r²SCAN predicts that tetragonal In₂AlAs₃ in I4̄m2 (remark: doubtful: it includes the strain energy of another functional's geometry) has a formation energy of -0.46 eV atom⁻¹.
DFT-LDA predicts that tetragonal Ni₂B in I4/mcm has an atomic volume of 8.2 A^3/atom. In the lab, it shows a volume of 8.82 Å³/atom (diffraction).
PBE+D4 gives monoclinic In₂TeSe in Cm (under uniaxial strain of -2.4% in the [100] direction, other dimensions fixed) a reciprocal of the direction-averaged inverse hole effective mass of 0.121 m₀, an E_strain of 3.468 meV/atom and a uniaxial stress (tension positive) of -1.459 GPa.
SevenNet-0 (machine-learned potential) predicts that orthorhombic BaSrZrSnO₆ in Pmmm has a softest optical mode frequency at q = 0 (negative if unstable) of -76.84 cm⁻¹.
DFT-LDA gives trigonal Ta₆CN₂ in P312 (+2.4% uniaxial strain parallel to [0001]) a N(E) within ~0.2 eV of EF of 0.297 states/eV per atom, an E_strain of 9.167 meV/atom and a uniaxial stress (tension positive) of 9.306 GPa.
r²SCAN predicts that Ge4SeTe3 in C2/m has an atomic volume of 25.4 A^3/atom.
GGA-PBEsol gives trigonal CdHgTe₂ in P3m1 (-2% uniaxial strain parallel to [112̄0]) (remark: without LO-TO splitting) a highest Γ-point phonon frequency of 146 cm⁻¹.
GGA-PBEsol predicts that tetragonal AlGaN₂ in P4/mmm (-0.5% uniaxial strain parallel to [110]) has a mean ε_trans of 0.154 %.
GGA-PBE gives SnSi5 in Imm2 (on the lattice of GeSi5) a calculated minimum direct band gap of 0.479 eV.
GGA-PBEsol gives SnS2 in Fd-3m (+2% uniaxial strain along [110]) an atomic volume of 23.4 A^3/atom.
rev-vdW-DF2 predicts that orthorhombic SnWO₅ in Pmma (ε_biax = -1.6% in the (001) plane) has a distance from O to its farthest first-shell neighbor of 2.181 Å and a strain along the (001) plane normal of 3.725 %.
PBEsol0 gives trigonal AuCuI₂ in P3m1 a calculated minimum direct band gap of 1.600 eV.